Simulation summary

Experimentally, Sn (I41/amd) has a volume of 27.05 Å³/atom (diffraction). With GFN1-xTB (tight binding), we obtain for fcc elemental tin an atomic volume of 20.1 Å³ per atom.
Calculations on Pd5CuSn2 (Pmm2) with PBEsol yield an atomic volume of 15.4 Å³ per atom.
With revPBE+D3, we obtain for a sheet of BiInSe2Te (+1% biaxial strain in its plane) a calculated Eg (direct) of 1.200 eV.
Calculations on SiGe (Imm2) with HSE06@PBE yield a calculated Eg (direct) of 1.031 eV.
In experiments on unstrained Sm3InN (Pm-3m), the volume is 23.64 Å³/atom (diffraction). Calculations on Sm3InN (Pm-3m) (+0.75% uniaxial strain along [001]) with PBE yield an atomic volume of 25.2 Å³ per atom.
Calculations on Ga2TeSe (P-6m2) (-2.4% [11-20] uniaxial strain) with PBE+D3(BJ) yield a c-axis lattice parameter of 16.37 Å, a ρ of 5.339 g cm⁻³, an average nearest-neighbor distance of 2.508 Å, a shortest bond length from Ga to its first coordination sphere of 2.437 Å, a maximum distance from Ga to its first-shell neighbors of 2.638 Å and an average strain perpendicular to the loading direction of 0.524 %.
Calculations on Ca3Hg2 (P4/mbm) (-0.75% biaxial strain in the (110) plane) with PBE (remark: doubtful) yield an electronic DOS in a window of about ±0.2 eV centered on the Fermi energy of 0.817 states/eV per atom.
With PBEsol, we obtain for Ba3ZrHf2O9 (P4/mmm) a bulk modulus K of 167 GPa.
Measurements on unstrained GeSe2 (amorphous) find an optical gap of 2.25 eV. With rev-vdW-DF2, we obtain for CdI2-type germanium(IV) selenide (constrained to the SnSe2 lattice) a calculated E_gap of 0.00 eV.
Experiment gives CdO (phase not stated) an optical gap of 2.1 eV (table mostly from optical gaps). With GLLB-SC, we obtain for cadmium monoxide (CdO) (P4_2/mnm) a calculated E_gap of 0.97 eV.
With PBE, we obtain for Ga3B2As4Sb (R3m) (-1% biaxial strain in the (0001) plane) a strain energy Es of 2.087 meV per atom and a mean in-plane stress σ∥ (positive = tensile) of -1.623 GPa.
With rev-vdW-DF2, we obtain for PtPdTeSe3 (Pc) (+2% (001) biaxial strain) a lattice parameter along the a axis of 7.639 Å, a b-axis lattice constant of 6.083 Å, a c-axis lattice parameter of 6.051 Å, a ρ of 7.866 g cm⁻³, an average nearest-neighbor distance of 2.490 Å and a shortest bond length from Te to its first coordination sphere of 2.587 Å.
With PBE, we obtain for HfMn6Sn6 (P6/mmm) a magnetic moment per atom of 1.01 μB/atom.
Calculations on Cd4HgTe5 (Cm) with Stillinger-Weber (force field) yield a softest optical mode frequency at q = 0 (negative if unstable) of 47.26 cm^-1.
Calculations on Mg4PbSiO8 (F-43m) (+3% (111) biaxial strain) with PBE yield a conduction-band effective mass of 0.24 mₑ.
With PW91, we obtain for zinc blende tungsten mononitride (remark: doubtful: it includes the strain energy of another functional's geometry) an energy relative to wurtzite of 268.6 meV per atom.
With r²SCAN+rVV10, we obtain for NbFeP (F-43m) a conduction-band effective mass of 0.29 mₑ.
Calculations on TaW3Ag (Cm) (+1% [001] uniaxial strain) with EAM (force field) yield a strain energy Es of 1.561 meV per atom and an axial stress under uniaxial loading (tensile positive) of 2.917 GPa.
Calculations on CsAuSe (Cmcm) with PBEsol yield a harmonic average of the effective mass of holes over crystal directions of 0.751 mₑ.
With PBE, we obtain for rock-salt LaSe (Fm-3m) (at 3 GPa) (remark: without LO-TO splitting) a highest optical phonon frequency at Γ of 190 cm^-1.
Calculations on MoAg (Cmmm) (+3% [100] uniaxial strain) with revTPSS yield an electronic DOS in a window of about ±0.2 eV centered on the Fermi energy of 0.698 states/eV per atom and a Fermi velocity averaged over the Fermi surface of 5.589 10⁵ m/s.
Calculations on Mn2Ir3Au3 (P-4m2) with PBEsol yield a ρ of 17.86 g cm⁻³, an average nearest-neighbor distance of 2.717 Å, a lattice parameter along the a axis of 3.901 Å, a c-axis lattice parameter of 7.805 Å and a ⟨d⟩ from the Ir site to its 12 NNs of 2.750 Å.
Experiment gives Cu (fcc, Fm-3m) at ambient pressure a density of 8.9 g/cm³. With PBEsol, we obtain for copper (Cu) (pressurized to 9 GPa) a ρ of 9.825 g cm⁻³, an average nearest-neighbor distance of 2.477 Å and a shortest Cu nearest-neighbor distance of 2.477 Å.
With PBE, we obtain for CoNi3Si8 (Cmmm) (+1.5% [001] uniaxial strain) a lattice parameter along the a axis of 7.660 Å, a b-axis lattice constant of 10.67 Å, a c-axis lattice parameter of 3.890 Å, a ρ of 4.800 g cm⁻³, an average nearest-neighbor distance of 2.326 Å and a shortest bond length from Si to its first coordination sphere of 2.308 Å.
With PBE, we obtain for SnSiSe4 (P2) a formation energy of -0.28 eV per atom.
With PBE, we obtain for Li16Ta2N8O (R-3) (-0.75% (0001) biaxial strain) an atomic volume of 9.7 Å³ per atom.
Calculations on beta-tritin tetranitride (P6_3/m) with PET-OMat-S (machine-learned potential) yield a softest optical mode frequency at q = 0 (negative if unstable) of -147.0 cm^-1.
Calculations on Hf5C2N3 (C2/m) (-1.5% (001) biaxial strain) with MACE-MPA-0 (machine-learned potential) yield a strain energy Es of 10.24 meV per atom and a mean in-plane stress σ∥ (positive = tensile) of -9.456 GPa.
Calculations on MnNi (Amm2) (+3% uniaxial strain along [010]) with PBEsol yield a largest atomic spin magnetic moment of 2.110 μB and a strain energy Es of 4.973 meV per atom.
Calculations on CdZnSn2O6 (R3) with rVV10 yield a calculated E_gap of 1.20 eV.
Calculations on SnSiO4 (Cmmm) with GW (G0W0 from PBE) yield a calculated E_gap of 4.14 eV.
With PBE0@PBE, we obtain for an isolated sheet of BiSbSe2Te a calculated E_gap of 1.92 eV.